Simulation summary

Mg2HfO4 (Fd-3m), neutral Hf vacancy, 28-atom cell
functional: DFT-HSE06
computed widest DOS gap near the Fermi level E$_F$: 5.062 eV
computed ε(lowest unoccupied) − ε(highest occupied): 5.062 eV

triclinic Ga$_4$Al$_2$PBi$_3$Sb$_2$ (P1)
functional: DFT-PBEsol
volume: 28.5 Å³ per atom

monoclinic CsZnI$_3$ (C2/m), (001) facet, d$_{slab}$ = 12.3 Å
functional: HSEsol
remark: doubtful: it includes the strain energy of another functional's geometry
γ$_{surf}$: 0.04 J m-2

monoclinic Sc$_3$Te$_4$ (C2/m), (001) facet, d$_{slab}$ = 12.6 Å
functional: r²SCAN+D3(BJ)-ATM
remark: doubtful: it includes the strain energy of another functional's geometry
γ$_{surf}$: 1.09 J m-2

Ba3RhC3N3 (P63/m), (0001) surface, 5.7 Å film
functional: HISS
remark: doubtful: it includes the strain energy of another functional's geometry
γ$_{surf}$: 0.53 J m-2

FeIr3 (P4/mmm), Pd substituting for Fe, 1 in 8
functional: DFT-PBEsol
electronic density of states near the Fermi level (within about 0.4 eV): 1.091 states/eV per atom
spin polarization near E$_F$: 2.10 %
largest local spin magnetic moment μ$_{spin}$: 2.379 μ_B

tetragonal CsNiC$_2$N$_2$Br (I4/mmm)
functional: r²SCANh
magnetic moment: 0.14 μB per atom

Ba2MgGa7 (P-4m2), Ag substituting for Mg, 1 in 4
functional: DFT-r2SCAN
electronic density of states near the Fermi level (within about 0.4 eV): 0.292 states/eV per atom

tetragonal V$_7$Ni (I4/mmm), Cu at the Ni position, 1-in-4 replacement
functional: DFT-r2SCAN
energy of substitution: 0.83 eV

hexagonal BaCaAs$_2$ (P$\bar{6}$m2), (11$\bar{2}$0) facet, d$_{slab}$ = 9.4 Å
functional: rev-vdW-DF2
remark: doubtful: it includes the strain energy of another functional's geometry
γ$_{surf}$: 0.86 J m-2

RbCl2F (Cm)
functional: DFT-r2SCAN
lattice constant a: 8.331 Å
cell parameter along the b axis: 4.604 Å
unit cell dimension c: 6.770 Å
density: 2.319 g/cm³
mean distance to the closest neighbouring atom: 2.250 Å
conventional unit-cell parameter β: 104.7 degrees

triclinic NbSe$_2$Cl$_2$ (P$\bar{1}$)
functional: rev-vdW-DF2
volume: 23.5 Å³ per atom
measured: volume = 23.68 Å³/atom (diffraction)

tetragonal NbRuCu (I4mm), (110) facet, d$_{slab}$ = 6.8 Å
functional: PBEsol+DMFT
computed VBM–CBM gap: 0.00 eV

In5GaP6 (C2), (100) surface, 12.3 Å film
functional: DFT-r2SCAN
ionisation energy: 5.38 eV

hexagonal BaCuBi (P$\bar{6}$m2), (11$\bar{2}$0) facet, d$_{slab}$ = 9.3 Å
functional: DFT-PBEsol
electron affinity (EA): 2.88 eV

Mg2Pt4Pd2B (I4/mmm)
functional: DFT-PBEsol
E$_f$: -0.66 eV per atom

orthorhombic Sr$_2$Pb$_2$SiGe (Pmn2$_1$)
functional: DFT-r2SCAN
E$_f$: -0.35 eV per atom

rhombohedral Cd$_4$Hg$_2$SSe$_5$ (R3), neutral missing Hg atom (site 2 of 2), supercell size: 24 atoms
functional: DFT-HSE06
remark: doubtful: the moment doesn't fit the electron count, so bands are partly filled on this k-mesh
computed widest DOS gap near the Fermi level E$_F$: 1.035 eV
computed ε(lowest unoccupied) − ε(highest occupied): 0.000 eV
M$_{tot}$ per cell: 1 μ_B
largest local spin magnetic moment μ$_{spin}$: 0.345 μ_B

tetragonal ZnTa$_2$O$_6$ (P4$_2$/mnm), (100) facet, d$_{slab}$ = 4.7 Å
functional: DFT-HSE06
γ$_{surf}$: 0.91 J m-2

Mg4PdZn2 (R-3m), (0001) surface, 7.2 Å film
functional: DFT-r2SCAN
γ$_{surf}$: 0.80 J m-2

tetragonal Sr$_2$MgIr$_4$Sb$_3$ (P$\bar{4}$m2), neutral Mg-on-Sb antisite defect (4-fold site), pure-element reservoirs, 30-atom supercell
functional: DFT-r2SCAN
energy of formation: 1.11 eV

orthorhombic Mn$_2$Pt$_6$Ni (Fmmm), (001) facet, d$_{slab}$ = 11.6 Å
functional: DFT-HSE06
remark: not the ground state; doubtful
work function: 5.02 eV

Bi3SbV4O16 (P2)
functional: DFT-PBEsol
volume: 13.1 Å³ per atom

tetragonal Hf$_2$Ge (I4/mcm), Ti at the Hf position, 1-in-16 replacement
functional: DFT-PBEsol
electronic density of states near the Fermi level (within about 0.4 eV): 0.465 states/eV per atom

tetragonal La$_2$Sc$_4$Ge$_3$O$_2$ (I4/mmm)
functional: DFT-HSE06
electronic density of states near the Fermi level (within about 0.4 eV): 0.483 states/eV per atom

orthorhombic TiTaW$_2$ (Imm2), (010) facet, d$_{slab}$ = 6.8 Å
functional: vdW-DF2
work function: 4.90 eV

HfPt2S6 (R-3), sheet, 3 layers
functional: GW (G₀W₀@PBEsol)
computed VBM–CBM gap: 2.26 eV

Ti3CoS6 (R-3), (11-20) surface, 11.5 Å film
functional: rev-vdW-DF2
remark: doubtful: it includes the strain energy of another functional's geometry
γ$_{surf}$: 0.89 J m-2

orthorhombic Fe$_3$Al (Immm)
functional: PET-OMat-S (machine-learned potential)
bulk modulus: 130 GPa
measured: Fe3Al (Fm-3m): bulk modulus = 147 GPa (sound velocities)

Sc3ZnAl3Si2 (P-62m), (10-10) surface, 17.4 Å film
functional: WC
electronic density of states near the Fermi level (within about 0.2 eV): 0.482 states/eV per atom

monoclinic GeSiC$_3$ (Cm), neutral missing Ge atom (site 2 of 2), supercell size: 50 atoms
functional: DFT-HSE06
electronic density of states near the Fermi level (within about 0.4 eV): 0.084 states/eV per atom

B5SbAs4 (R3m), (11-20) surface, 5.2 Å film
functional: PET-OMat-S (machine-learned potential)
γ$_{surf}$: 1.31 J m-2